According to HSE06@PBE, the (001) surface of alpha-cristobalite SiO2 in P41212 (7.0 Å film) has an ionization energy of 9.46 eV. When SiO2 (amorphous) is measured, the ionisation energy is 9.4 eV.
At the HSE03 level, the ordered Cd$_{0.5}$Mg$_{0.5}$O (10-10) surface in R-3m, No. 166 (thickness t = 5.4 Å) shows a theoretical band gap E$_{g}$ of 1.34 eV.
According to PBEsol, Sn$_{2}$Ti$_{3}$Sb$_{2}$ in C2/m, No. 12 has a separation of the closest pair of atoms of 2.767 Å.
According to LDA, the cubic gallium(III) nitride (110) surface (thickness t = 6.3 Å) has an ionization energy of 6.07 eV. Experimentally, GaN (P63mc) has an ionisation energy of 7.5 eV (p-type; sum of electron affinity and band gap).
According to PBEsol, La$_{4}$O$_{2}$Se$_{3}$S in Pmc2$_{1}$, No. 26 has a volume of 24.2 Å^3/atom.
At the r2SCAN level, a S dopant on a P site in Ni$_{2}$LaP$_{2}$ in I4/mmm, No. 139 (25% S substitution) shows a D(E) averaged from about 0.4 eV below to about 0.4 eV above E$_{F}$ of 0.651 states/eV per atom.
According to LDA, NbHf$_{2}$N$_{3}$ in Cmcm, No. 63 has a theoretical band gap E$_{g}$ of 0.00 eV.
At the LDA level, a sheet of Hf4S3Te4Se (remark: doubtful: it includes the strain energy of another functional's geometry) shows an alloy formation energy referenced to the corresponding Hf$_{4}$S$_{3}$Se$_{5}$ and Hf$_{4}$S$_{3}$Te$_{5}$ sheets of -1.259 meV/atom.
According to PBEsol, AlNO$_{4}$ in P2$_{1}$, No. 4 has a volume of 11.1 Å^3/atom.
At the r2SCAN level, Pt$_{6}$Se$_{5}$STe$_{6}$ in P31m, No. 157 (remark: doubtful: it includes the strain energy of another functional's geometry) shows a formation energy per atom of -0.39 eV/atom.
At the PET-OMAD-S (machine-learned potential) level, lithium aluminum diselenide in I-42d shows a volume of 22.9 Å^3/atom.
According to LDA, Ga substituting for Si in Co2FeSi in Fm-3m (1 in 8) has a total magnetic moment per cell of 40.22 μ_B and a max. atomic spin moment m$_{s}$ of 2.577 μ_B.
According to PBE, Si substituting for Al in AlGaAs2 in P4/mmm (1 in 8) has a D(E) averaged from about 0.4 eV below to about 0.4 eV above E$_{F}$ of 0.467 states/eV per atom.
At the TPSS level, a neutral Ru-site vacancy in B2 ruthenium monoaluminide in Pm-3m, No. 221 (periodic cell with 32 atoms) shows a D(E) averaged from about 0.4 eV below to about 0.4 eV above E$_{F}$ of 0.695 states/eV per atom.
At the WC level, La$_{4}$Sr$_{3}$ in Cm, No. 8 shows a volume of 40.0 Å^3/atom.
At the r2SCAN level, W3SiGe5 in Fmm2 shows a D(E) averaged from about 0.2 eV below to about 0.2 eV above E$_{F}$ of 0.191 states/eV per atom.
At the MACE-MPA-0+D3(BJ) (machine-learned potential) level, a neutral O-site vacancy (site 3 of 4) in NbTaSc$_{2}$O$_{8}$ in P2, No. 3 (pure-element reservoirs, 24-atom supercell) shows a formation energy of 6.54 eV.
At the PBE+D3(BJ) level, InGaSSe in R3m shows a harmonic average of the effective mass of holes over crystal directions of 0.215 m₀, a modulus of rigidity (Hill average) of 16.98 GPa, a modulus of elasticity (Hill average) of 42.98 GPa, a C$_{11}$ of 81.01 GPa and a C$_{12}$ of 23.87 GPa.
According to PBE, Ga4PN3 in P3m1 (remark: doubtful: the cell and its end members may not have kept one structure) has a GaN–GaP mixing energy (P63mc endmembers as reference) of 190.6 meV/atom.
According to SevenNet-l3i5 (machine-learned potential), wurtzite gallium(III) phosphide in P6$_{3}$mc, No. 186 has a volume of 20.9 Å^3/atom. When GaP (F-43m) is measured, the volume is 20.24 Å³/atom (diffraction).
According to PET-OMat-S+D3(BJ) (machine-learned potential), neutral In on the As site (site 2 of 2) in In$_{5}$NP$_{2}$As$_{2}$ in Cm, No. 8 (pure-element reservoirs, 30-atom supercell) has a formation energy of 1.82 eV.
According to PBEsol, a sheet of In2TeSe (remark: doubtful) has an E$_{vac}$ − E$_{CBM}$ of 4.16 eV.
According to HSE06, the zinc-blende indium(III) nitride (110) surface (thickness t = 10.6 Å) has a theoretical min. direct gap of 1.137 eV. In experiments on bulk InN (zincblende, F-43m), the band gap is 0.61 eV (direct).
According to r2SCAN, Sn$_{2}$ZrSiO$_{8}$ in Cm, No. 8 (remark: doubtful: it includes the strain energy of another functional's geometry) has a ZrSi$_{3}$O$_{8}$–ZrSn$_{3}$O$_{8}$ mixing energy (Fmm2 endmembers as reference) of 8.805 meV/atom.